[DFT (r2SCAN)] ordered Si0.5Ge0.5 (space group R-3m), P at the Ge position (next to 4 Ge), 1-in-16 replacement: lattice parameter a = 3.925 angstrom, unit cell dimension c = 38.16 angstrom, mean distance between the dopant and its 4 nearest neighbours = 2.409 angstrom, volumetric strain based on volume per atom = -0.845 %
[DFT (PBEsol)] MnFe (space group P4/mmm) (remark: doubtful): lattice parameter a = 2.433 angstrom, unit cell dimension c = 3.447 angstrom, ρ_calc = 9.019 g/cm3, nearest-neighbor distance averaged over all atoms = 2.433 angstrom, separation of the closest pair of atoms = 2.433 angstrom
[DFT (PBE)] LaRh2As2 (space group P4/nmm): lattice parameter a = 4.343 angstrom, unit cell dimension c = 10.05 angstrom, ρ_calc = 8.668 g/cm3, nearest-neighbor distance averaged over all atoms = 2.652 angstrom, separation of the closest pair of atoms = 2.464 angstrom; vs experiment: a = 4.314, c = 9.88 Å (CaBe2Ge2-type tetragonal, 300 K, x-ray diffraction)
[DFT (PBE)] Rb4Au7Sn2 (space group R-3m): lattice parameter a = 6.956 angstrom, unit cell dimension c = 29.55 angstrom; vs experiment: a = 6.801, c = 29.09 Å (single crystal, single-crystal X-ray diffraction)